DFT results

According to r²SCAN, BaAlGaSiSe6 (P1, #1) has a density of 4.543 g/cm³, a mean distance to the nearest neighbour of 2.435 Å, a lattice constant a of 6.469 Å, a lattice constant b of 6.572 Å, a lattice constant c of 6.718 Å and a mean distance from Ga to its 4 nearest neighbours of 2.413 Å. According to r²SCAN, VCr2 (Fd-3m, #227) has a density of 6.952 g/cm³, a mean distance to the nearest neighbour of 2.492 Å, a lattice constant a of 6.665 Å and a mean distance from the V site to its 16 nearest neighbours of 2.794 Å. At the PBEsol level, TaZr3 (Pmm2, #25) shows a density of 9.012 g/cm³, a mean distance to the nearest neighbour of 2.953 Å, a lattice constant a of 2.983 Å, a lattice constant b of 5.074 Å, a lattice constant c of 5.535 Å and a mean distance from the Ta site to its 12 nearest neighbours of 3.093 Å. At the PBEsol level, NbTiCN (P2/m, #10) shows a density of 6.804 g/cm³, a mean distance to the nearest neighbour of 2.151 Å, a lattice constant a of 5.305 Å, a lattice constant b of 3.060 Å, a lattice constant c of 5.318 Å and a β of the conventional cell of 109.4 °. Experiment gives ZrV2Ga4 (I4/mmm) a = 6.462, c = 5.207 Å. According to r²SCAN, ZrV2Ga4 (I4/mmm) has a density of 7.344 g/cm³, a mean distance to the nearest neighbour of 2.579 Å, a lattice constant a of 6.434 Å, a lattice constant c of 5.156 Å and a mean distance from the Zr site to its 4 nearest neighbours of 2.758 Å. At the r²SCAN level, Ta3Cr2 (R-3m, #166) shows a density of 13.98 g/cm³, a mean distance to the nearest neighbour of 2.638 Å, a lattice constant a of 4.354 Å, a lattice constant c of 14.04 Å and a mean distance from the Cr site to its 8 nearest neighbours of 2.674 Å. According to r²SCAN, Sc2YN3 (Cmcm, #63) has a density of 4.873 g/cm³, a mean distance to the nearest neighbour of 2.244 Å, a lattice constant a of 4.659 Å, a lattice constant b of 13.87 Å, a lattice constant c of 4.658 Å and a mean distance from the Y site to its 6 nearest neighbours of 2.353 Å. At the PBEsol level, Sr2PdAuN (P4/mmm, #123) shows a density of 7.567 g/cm³, a mean distance to the nearest neighbour of 2.495 Å, a lattice constant a of 5.203 Å, a lattice constant c of 3.993 Å and a mean distance from the Au site to its 2 nearest neighbours of 1.997 Å. According to r²SCAN, LaZr2N3 (I4/mmm) has a density of 7.099 g/cm³, a mean distance to the nearest neighbour of 2.253 Å, a lattice constant a of 3.439 Å, a lattice constant c of 14.37 Å and a mean distance from the La site to its 6 nearest neighbours of 2.477 Å. According to r²SCAN, MgTi4AlC2 (P-6m2, #187) has a density of 3.782 g/cm³, a mean distance to the nearest neighbour of 2.323 Å, a lattice constant a of 3.072 Å, a lattice constant c of 14.33 Å and a mean distance from the Ti site to its 3 nearest neighbours of 2.107 Å. According to r²SCAN, RbScPH (P63mc) has a density of 2.580 g/cm³, a mean distance to the nearest neighbour of 2.311 Å, a lattice constant a of 4.265 Å, a lattice constant c of 13.27 Å and a mean distance from the Sc site to its first shell of neighbours of 1.932 Å. According to r²SCAN, TiNb2GaC3 (R3m, #160) has a density of 6.609 g/cm³, a mean distance to the nearest neighbour of 2.125 Å, a lattice constant a of 3.175 Å, a lattice constant c of 29.31 Å and a mean distance from the Ga site to its 6 nearest neighbours of 2.248 Å.